HSE run on CdCl₂ (cadmium(II) chloride) (P6₃mc), lattice parameters set to CdBr₂ values finished: calculated lowest direct bandgap = 4.918 eV; vs experiment: unstrained CdCl2 (R-3m): band gap 6.4 eV (single crystal, near-normal-incidence reflectance)
GGA-PBE run on Ba₃Ti₂SnO₉ (Cmmm), +1.2% [100] uniaxial strain finished: mean atomic volume = 14 Å³ per atom
PW91 run on Fe6GeSi (P4/mmm) finished: magnetization M = 1.6 Bohr magnetons per atom
GGA-PBEsol run on TaVO₅ (Cmcm), external pressure of 2 GPa finished: mean atomic volume = 15 Å³ per atom; vs experiment: TaVO5 (Pnma) at ambient pressure: volume 16.19 Å³/atom (diffraction)
GGA-PBEsol run on Cd₆S₃Se₂Te (Cm), +1.6% uniaxial deformation along [010], cell otherwise fixed finished: strain-induced change in total energy = 1.288 meV/atom, stress along the uniaxial loading direction (positive for tension) = 1.198 GPa
r²SCAN run on VSiC₂ (P4̄m2) finished: mean atomic volume = 11 Å³ per atom
PET-MAD-S 1.6 (machine-learned potential) run on cubic dititanium carbide, +1.6% isotropic strain within the (110) plane finished: strain-induced change in total energy = 6.381 meV/atom, half-trace of the in-plane stress tensor (compression negative) = 4.693 GPa
DFT-LDA run on PbSiP₂ (R3m) finished: ΔH_f = 0.1 eV per atom
GGA-PBEsol run on BiAs3Se3Te3, sheet finished: orientationally averaged effective hole mass (harmonic average) = 0.393 m₀
bond-order (force field) run on Cd₆Se₅Te (Cm), -1.6% isotropic strain within the (100) plane finished: strain-induced change in total energy = 3.569 meV/atom, half-trace of the in-plane stress tensor (compression negative) = -1.293 GPa
HSE03 run on YSc₄GaN₆ (Cmmm), +1.6% isotropic strain within the (010) plane finished: calculated lowest direct bandgap = 1.305 eV
GGA-PBE run on In₄Ga₃AlN₈ (P4̄) finished: CBM effective mass = 0.07 m₀
SevenNet-0 (machine-learned potential) run on TiCrC (P3m1) finished: Hill-averaged shear modulus G_H = 81.59 GPa, isotropic Young's modulus in the Voigt–Reuss–Hill (VRH) scheme = 201.3 GPa, elastic tensor component C11 = 263.7 GPa, elastic tensor component C12 = 51.23 GPa, elastic tensor component C13 = 67.78 GPa, elastic tensor component C33 = 232.7 GPa
MS2 run on SbCl3 (R-3) finished: calculated lowest direct bandgap = 3.615 eV
GGA-PBEsol run on SnGeSi₂O₈ (P1), +2.4% isotropic strain within the (001) plane finished: CBM effective mass = 0.64 m₀
r²SCAN run on La₂AgInSb₄ (P4̄m2), external pressure of 1.5 GPa finished: change in cell volume = -2.618 %
PET-OMAD-S (machine-learned potential) run on TiSe (P63/mmc) finished: ΔH_f = -1.2 eV per atom; vs experiment: TiSe (phase not stated): formation enthalpy -222 kJ/mol (298.15 K, provisional value, uncertainty 42 kJ/mol, phase homogeneity range uncertain, calorimetry)
WC run on Y2Re4SiGeC2 (Amm2) finished: calculated electronic band gap = 0.0 eV
HSE06@PBE run on SrAgSF (P4/nmm), -3.6% uniaxial deformation along [001], cell otherwise fixed finished: calculated lowest direct bandgap = 2.479 eV
GGA-PBEsol run on Hf₂SeTe₃ (Pm) finished: mean atomic volume = 28 Å³ per atom
GGA-PBEsol run on GaAlPN (Pmm2) finished: bulk modulus B_0 = 121 GPa
LDA+SOC run on CuAg₂Sn (Fm3̄m), lattice parameters set to LiAg₂Sn values finished: electronic DOS in a window of about ±0.2 eV centered on the Fermi energy = 0.241 states/eV per atom, Fermi-surface average of v_F = 10.90 10⁵ m/s
PBE0@PBE run on RuSe₂ (ruthenium diselenide) (Pnnm) finished: calculated lowest direct bandgap = 2.505 eV
RPBE+SOC run on TaSnTe₄, two-dimensional (2D) nanosheet, in-plane ε_xx = ε_yy = +1% finished: calculated electronic band gap = 0.0 eV